Simulation summary

Compound; Symmetry; Case; Functional; Remark; Calculated band-gap energy [eV]; experiment
GaCl2I; C2/m; pressurized to 6 GPa; r2SCAN+rVV10; -; 3.3; -
IrSbAs; P21/c; -; EV93; -; 0.8; IrSbAs (phase not stated): band gap = 0.4 eV (ceramic, thermal gap, approximate, from data up to 800 K, resistivity vs temperature)
BaCdOSe; P63mc; -; DD-PBE0; -; 2.9; -
B5N4As; I-4; on the lattice of B5N4P; RS-DDH; -; 4.4; -
MgCu2GeTe3Se; Cm; -; hybrid DFT (HSE06); -; 1.0; -
K2Pb2S3; C2/m; -; GW (G0W0 from r2SCAN); -; 2.1; -
columbite magnesium niobate; -; -; DFT (PBEsol); -; 3.7; optical gap = 4.2 eV (single crystal, 15 K, optical absorption edge)
Cd3SeTe2; P63mc; -; hybrid DFT (HSE06); -; 1.1; -
Pb3Sn2Se5; R-3m; -; DFT (PBEsol); -; 0.0; -
Sr3Zn2O5; Immm; -; hybrid DFT (HSE06); -; 1.5; -
Mg3In2; P-3m1; -; DFT (r2SCAN); -; 0.0; -
TiRuAuSn; I-4m2; -; DFT (PBEsol); -; 0.0; -
ZnHg4SSeTe3; Cm; at the lattice parameters of CdHg4SSeTe3; DFT (r2SCAN); -; 0.0; -
Li2BaCaAs2; P-3m1; -; hybrid DFT (HSE06); -; 1.2; -
AlAsSiSe; P3m1; -; SCAN+rVV10; -; 1.2; -
CaMg2Te3; Immm; -; evGW0@r2SCAN; doubtful: differences from other cells or methods may come from unequal k-meshes, smearings or other settings; 1.9; -